formula & symmetry & method & result & measured \\
\hline
Bi4Cl3IS4 & P3m1, trigonal & rVV10 & Hill-averaged shear modulus G_H 11.87 GPa; VRH-averaged elastic modulus E 30.50 GPa; single-crystal elastic constant C11 60.32 GPa; single-crystal elastic constant C12 20.58 GPa; single-crystal elastic constant C13 13.15 GPa; single-crystal elastic constant C33 23.63 GPa & - \\
H4SnNI3 & R3 & MACE-MPA-0 (machine-learned potential) & Hill-averaged shear modulus G_H 3.86 GPa; VRH-averaged elastic modulus E 10.17 GPa; single-crystal elastic constant C11 17.67 GPa; single-crystal elastic constant C12 10.82 GPa; single-crystal elastic constant C13 4.88 GPa; single-crystal elastic constant C33 11.72 GPa & - \\
ZnGaAlS3O & P1 & SevenNet-0 (machine-learned potential) & Hill-averaged shear modulus G_H 25.81 GPa; VRH-averaged elastic modulus E 66.21 GPa; maximum zone-centre phonon frequency ω_max of the modelled cell 652.6 cm^-1; mixing enthalpy with respect to I-4 ZnGaAlS4 and I-4 ZnGaAlO4 49.33 meV atom⁻¹; ν_VRH 0.283; longitudinal wave speed c_L in a polycrystal 5.045 km/s & - \\
MoNiPt2 & P4/mmm, tetragonal & EAM (force field) & Hill-averaged shear modulus G_H 39.36 GPa; VRH-averaged elastic modulus E 110.4 GPa; single-crystal elastic constant C11 290.7 GPa; single-crystal elastic constant C12 133.5 GPa; single-crystal elastic constant C13 181.0 GPa; single-crystal elastic constant C33 180.5 GPa & - \\
PbS2Se2Zn3 & Cmm2, orthorhombic & PET-OMat-S (machine-learned potential) & Hill-averaged shear modulus G_H 15.30 GPa; VRH-averaged elastic modulus E 40.79 GPa; ν_VRH 0.333; longitudinal wave speed c_L in a polycrystal 3.409 km/s; transverse sound velocity v_t of the polycrystalline aggregate 1.706 km/s; θ_D from elastic constants 195.7 K & - \\
Li2O & Fm-3m, cubic & PET-OMAD-S (machine-learned potential) & Hill-averaged shear modulus G_H 69.39 GPa; VRH-averaged elastic modulus E 160.8 GPa; single-crystal elastic constant C11 203.7 GPa; single-crystal elastic constant C12 15.98 GPa; single-crystal elastic constant C44 56.59 GPa; ν_VRH 0.159 & Young's modulus = 140 GPa (ceramic), C11 = 202 GPa (300 K, inelastic neutron scattering), C12 = 21.5 GPa (300 K, inelastic neutron scattering), C44 = 59 GPa (300 K, inelastic neutron scattering) \\
TaS4 & P4/mcc & PET-OMAD-S (machine-learned potential) & Hill-averaged shear modulus G_H 53.14 GPa; VRH-averaged elastic modulus E 124.8 GPa; single-crystal elastic constant C11 164.7 GPa; single-crystal elastic constant C12 20.61 GPa; single-crystal elastic constant C13 20.66 GPa; single-crystal elastic constant C33 125.0 GPa & - \\
BaBiMg2Sb & P3m1, trigonal & PET-OMAD-S (machine-learned potential) & Hill-averaged shear modulus G_H 21.89 GPa; VRH-averaged elastic modulus E 54.51 GPa; single-crystal elastic constant C11 66.47 GPa; single-crystal elastic constant C12 21.99 GPa; single-crystal elastic constant C13 21.69 GPa; single-crystal elastic constant C33 58.03 GPa & - \\
InN3Sc2 & P2/m, monoclinic & PET-OMAD-S (machine-learned potential) & Hill-averaged shear modulus G_H 124.5 GPa; VRH-averaged elastic modulus E 307.5 GPa; ν_VRH 0.234; longitudinal wave speed c_L in a polycrystal 7.819 km/s; transverse sound velocity v_t of the polycrystalline aggregate 4.605 km/s; θ_D from elastic constants 670.6 K & - \\
B2Ta2V & P4/mbm, tetragonal & PET-OMAD-S (machine-learned potential) & Hill-averaged shear modulus G_H 172.1 GPa; VRH-averaged elastic modulus E 420.2 GPa; single-crystal elastic constant C11 474.3 GPa; single-crystal elastic constant C12 132.8 GPa; single-crystal elastic constant C13 152.5 GPa; single-crystal elastic constant C33 435.1 GPa & - \\
GaHfPdRu & I-4m2, tetragonal & PET-OMat-S (machine-learned potential) & Hill-averaged shear modulus G_H 59.82 GPa; VRH-averaged elastic modulus E 161.1 GPa; single-crystal elastic constant C11 221.2 GPa; single-crystal elastic constant C12 143.1 GPa; single-crystal elastic constant C13 156.5 GPa; single-crystal elastic constant C33 221.1 GPa & - \\
PbPt3Sn2 & R32, rhombohedral & PET-OMat-S (machine-learned potential) & Hill-averaged shear modulus G_H 28.24 GPa; VRH-averaged elastic modulus E 77.65 GPa; single-crystal elastic constant C11 122.5 GPa; single-crystal elastic constant C12 96.76 GPa; single-crystal elastic constant C13 68.05 GPa; single-crystal elastic constant C33 238.7 GPa & - \\
Ge6O8Si & F-43m, cubic & MACE-MPA-0 (machine-learned potential) & Hill-averaged shear modulus G_H 21.53 GPa; VRH-averaged elastic modulus E 56.41 GPa; single-crystal elastic constant C11 66.61 GPa; single-crystal elastic constant C12 40.82 GPa; single-crystal elastic constant C44 30.36 GPa; ν_VRH 0.310 & - \\
AgGaO8Se2 & C2/m, monoclinic & MACE-MPA-0 (machine-learned potential) & Hill-averaged shear modulus G_H 15.02 GPa; VRH-averaged elastic modulus E 40.18 GPa; ν_VRH 0.338; longitudinal wave speed c_L in a polycrystal 3.797 km/s; transverse sound velocity v_t of the polycrystalline aggregate 1.879 km/s; θ_D from elastic constants 254.2 K & - \\
ordered PtSe0.25S0.75 & I-42m, tetragonal & PET-OMAD-S (machine-learned potential) & Hill-averaged shear modulus G_H 25.55 GPa; VRH-averaged elastic modulus E 71.55 GPa; maximum zone-centre phonon frequency ω_max of the modelled cell 433.3 cm^-1; ν_VRH 0.400 & - \\
AgCuPbSe4Zn & I-4, tetragonal & PET-OMat-S (machine-learned potential) & Hill-averaged shear modulus G_H 14.53 GPa; VRH-averaged elastic modulus E 39.63 GPa; single-crystal elastic constant C11 60.37 GPa; single-crystal elastic constant C12 43.15 GPa; single-crystal elastic constant C13 42.33 GPa; single-crystal elastic constant C33 58.33 GPa & - \\